Computed values

Formula; Space group; Functional; Result; lab value
ZnAlSbSe; Pmn21; DFT-HSE06; "theoretical direct gap E_g^dir 1.58 eV; ρ_calc 4.64 g/cc; energy relative to competing phases 18 meV/atom"; -
BiSI; P3m1; DFT-HSE06; theoretical direct gap E_g^dir 2.62 eV; BiSI (Pnma): smallest direct gap = 1.63 eV (room-temperature photoluminescence peak)
WB2O6; Cm; r2SCAN+rVV10; theoretical direct gap E_g^dir 3.78 eV; -
LiBO2; Pna21; DFT-HSE06; theoretical direct gap E_g^dir 10.40 eV; LiBO2 (P21/c): optical gap = 7.56 eV (vacuum-UV transmission cutoff)
CsCd4As3; P4/mmm; DFT-r2SCAN; theoretical direct gap E_g^dir 0.65 eV; -
MgBeBr4; Cmcm; DFT-HSE06; theoretical direct gap E_g^dir 4.36 eV; -
K2TeOF4; Cmcm; DFT-HSE06; theoretical direct gap E_g^dir 6.55 eV; -
Ca2Te3O8; C2/c; DFT-HSE06; "theoretical direct gap E_g^dir 5.01 eV; theoretical band gap with SOC 4.98 eV; ρ_calc 4.01 g/cc; energy relative to competing phases 4 meV/atom"; -
LiI3; C2; DFT-HSE06; theoretical direct gap E_g^dir 1.92 eV; -
LiZnF3; R3c; DFT-HSE06; theoretical direct gap E_g^dir 7.03 eV; -
CsBi3O5; R3m; DFT-HSE06; theoretical direct gap E_g^dir 2.73 eV; -
BeBrCl; Cmmm; DFT-HSE06; theoretical direct gap E_g^dir 5.49 eV; -